Computed values

formula	space group	system	expt.	theory	remark	result
GaS	#58	-	-	r²SCAN	-	net magnetic moment 0.00 μB per atom
D03 TaW3	-	start: PBEsol	-	G₀W₀@PBEsol	-	lifetime of electrons at 2 eV by G0W0 from PBEsol 18.8 fs; inelastic mean free path of electrons at 2 eV by G0W0 from PBEsol 13.2 nm; lifetime of holes at 2 eV by G0W0 from PBEsol 10.1 fs; inelastic mean free path of holes at 2 eV by G0W0 from PBEsol 4.3 nm; inelastic mean free path of electrons at 5 eV by G0W0 from PBEsol 1.5 nm
CaRu2O6	#162	-	-	r²SCAN	-	free path beyond which half of the heat is carried at 300 K by the Boltzmann equation in r2SCAN 22.9 nm; share of the heat-carrying phonons' scattering that is by four-phonon collisions at 300 K by the Boltzmann equation in r2SCAN 5.1 %; ratio of the lattice thermal conductivity to the linear expansion at 300 K in r2SCAN 1.32 MW/m
Ti4NbN5	I4/m	(310) surface	-	r²SCAN	-	surface energy 1.46 J/m²
CuBe6	R-3	spin-orbit: if heavy	-	linear response in r2SCAN	-	electron-phonon coupling λ 0.34
Po3Se4	#166	-	-	r2SCAN+rVV10	-	calculated band gap 0.00 eV
PbScS3	#148	-	-	r²SCAN	-	formation energy -1.21 eV per atom
NaPbAt3	#44	-	-	HSE06	-	calculated least direct gap 2.33 eV
CsSnSb	#186	-	-	r2SCAN+rVV10	-	density 5.08 g/cm³; energy above competing phases -10 meV/atom; cohesive energy 2.80 eV/atom
Be2GeSiP4	#7	-	-	r²SCAN	-	net magnetic moment 0.00 μB per atom
Bi2Mg2Te5	#164	-	-	r2SCAN+rVV10	-	calculated least direct gap 1.21 eV
K3V5O14	P31m	-	volume 14.72 Å³/atom (100 K, diffraction)	r²SCAN	-	volume 14.9 Å³ per atom
MgSi5P2	#115	-	-	HSE06	-	calculated least direct gap 0.88 eV
RbK2CoV2O8	#12	-	-	r2SCAN+rVV10	-	density 3.71 g/cm³; energy above competing phases 38 meV/atom; cohesive energy 5.16 eV/atom
Mg4NiO5	#166	temperature: 300	-	Boltzmann equation in r2SCAN+U	without scattering by spins	mean lattice thermal conductivity in r2SCAN+U at 300 K 24.0 W/(m K); lattice thermal conductivity in its worst direction at 300 K by the Boltzmann equation in r2SCAN+U 15.60 W/(m K); ratio of the best direction's lattice thermal conductivity to the worst's at 300 K by the Boltzmann equation in r2SCAN+U 1.80
LiGeAsO5	P-1	temperature: 300	-	HSE06	-	lattice thermal conductivity in its best direction at 300 K by the Boltzmann equation in HSE06 23.59 W/(m K); mean lattice thermal conductivity with one isotope of each element at 300 K by the Boltzmann equation in HSE06 17.08 W/(m K); share of the heat-carrying phonons' scattering that is by four-phonon collisions at 300 K by the Boltzmann equation in HSE06 4.5 %; free path beyond which half of the heat is carried at 300 K by the Boltzmann equation in HSE06 76.8 nm; lattice thermal conductivity along a at 300 K by the Boltzmann equation in HSE06 23.54 W/(m K); lattice thermal conductivity along b at 300 K by the Boltzmann equation in HSE06 23.55 W/(m K)
RhIrSe3	#161	wavelength: 980, thickness: 1500, diameter: 20, bias: 2, gap: HSE06, bands: hse06	-	HSE06, with r2SCAN's spin-orbit correction	-	calculated band gap in the photodiode 0.49 eV
LiIn2Al3S8	R3m	bands: hse06, direction: fastest, kelvin: 300, field: 100, length: 50	-	ensemble Monte Carlo (on r2SCAN's valleys corrected by HSE06)	-	maximum drift velocity of electrons 2.09 10⁷ cm/s; field at which electrons reach 90% of their maximum velocity 77 kV/cm; field at the electrons' peak velocity 120 kV/cm; fall of the electrons' velocity between the field of its maximum and twice that field 21 %; drift velocity of electrons at 100 kV/cm 2.06 10⁷ cm/s; mean energy of electrons at 100 kV/cm 0.180 eV
BaPt2Au	#166	-	-	r²SCAN	-	volume 25.4 Å³ per atom
Cr2Ti3GeO11	#2	-	-	derived from displacements and Berry phases for the dielectric response (r2SCAN+U)	-	lowest polar vibration 129 cm⁻¹
SrCa2PbTe4	#123	-	-	Meep, on r2SCAN+rVV10 with the gap of HSE06	-	wire-grid extinction ratio at 248 nm 36.9 dB; wire-grid transmittance at 248 nm 43 %
chalcopyrite MgSnP2	-	-	-	r2SCAN+rVV10	-	net magnetic moment 0.00 μB per atom
Ti2SiN	#194	-	-	phonons alone in r2SCAN, at 300 K	-	mean free path of electrons at 300 K in r2SCAN, with any correction for spin-orbit coupling 10.4 nm; phonon-limited resistivity at 300 K in r2SCAN, with any correction for spin-orbit coupling 13.00 μΩ cm
Al3Si5As3	#160	-	-	r²SCAN	-	density 3.11 g/cm³; energy above competing phases 39 meV/atom; cohesive energy 4.19 eV/atom; states at Fermi level 0.06 per eV per atom
Ba2PbTiO6(010) slab	#26	-	-	r²SCAN	-	surface energy 0.86 J/m²
CsCuScTe3	#63	-	-	optB86b-vdW	-	formation energy -0.90 eV per atom
anticotunnite Li2O	-	-	Li2O (cubic, Fm-3m): formation enthalpy -597.9 kJ/mol, or -2.066 eV/atom (298.15 K)	r²SCAN	-	formation energy -1.89 eV per atom
ZnBeSe2	#160	-	-	HSE06	-	calculated least direct gap 3.46 eV
TlCuHfS3	#63	temperature: 900, bands: hse06, carriers: electrons, doping: 19	-	perturbation theory (r2SCAN)	-	electronic permittivity, as AMSET was given it 8.7
CsSnBi	Pnma	-	-	r²SCAN	-	calculated band gap 1.39 eV
CuAl4	#129	-	-	r²SCAN	-	ratio of the second-greatest to the greatest of the three principal plasma energies 1; share of sunlight that a flat surface absorbs 19 %; transmittance of daylight through a film 10 nm thick 14 %; plasmonic quality −ε1/ε2 at 350 nm 1.42; reflectance at 350 nm 76 %; contrast of the reflectance between polarisations at 350 nm 0 points
CuNb3O8	#1	-	CuNb3O8 (P21/c): volume 11.67 Å³/atom (diffraction)	PBEsol	-	volume 13.6 Å³ per atom